## K2FeO3 (potassium iron oxide) [P2_1/c, no. 14]
r²SCAN+U results
V/N: 15.4 Å^3/atom

## YB6 (yttrium boride) [Pm-3m, no. 221]
DFT (r2SCAN) results
ρ: 3.73 g/cm^3
decomposition energy ΔEd (compound minus competing phases): 13 meV per atom
cohesive energy per atom: 6.36 eV per atom
DOS at EF: 0.11 per eV per atom
experiment: density = 3.723 g/cm³ (X-ray density)

## Na-Au-Bi compound Na2AuBi [Cmcm, no. 63]
hybrid DFT (HSE06) results
theoretical E_gap: 0.66 eV

## KVS2 (potassium vanadium sulfide) [I-42d, no. 122]
DFT (PBE) results
largest site-resolved magnetic moment: 1.64 Bohr magnetons
volume magnetization μ0M: 0.22 T
abs((N_↑ − N_↓)/(N_↑ + N_↓)) at EF: 100 %
FM stabilisation energy against the most favourable competing order: 64.7 meV per magnetic atom

## ScCoGe2 (scandium cobalt germanide) [Immm, no. 71]
DFT (r2SCAN) results
net magnetization: 0.00 μB/atom

## Li-Mg-Zn compound Li2MgZn2 [P4_12_12, no. 92]
DFT (r2SCAN) results
ρ: 3.59 g/cm^3
decomposition energy ΔEd (compound minus competing phases): 70 meV per atom
cohesive energy per atom: 1.67 eV per atom
DOS at EF: 0.20 per eV per atom

## CaZn2N2 (calcium zinc nitride) [P-3m1, no. 164]
DD-RSH-CAM with spin-orbit coupling results
theoretical E_gap: 2.10 eV
experiment: band gap = 1.9 eV (crystalline CaZn2N2, powder, 300 K, optical absorption)

## CdY4Si3O13 [P6_3, no. 173]
DFT (r2SCAN) results
formation energy: -3.36 eV per atom

## Tl3ScO3 (thallium scandium oxide) [P2_1/m, no. 11]
r²SCAN+rVV10 results
shear modulus μ: 17 GPa
Young modulus: 43 GPa

## Zr-Ga compound ZrGa [I4_1/amd, no. 141]
DFT (r2SCAN) results
bulk modulus: 123 GPa

## Mn3CP [Cmcm, no. 63]
DFT (r2SCAN) results
V/N: 11.0 Å^3/atom

## Au-Ag-In compound Au2AgIn [Pmmn, no. 59]
DFT (r2SCAN) results
net magnetization: 0.00 μB/atom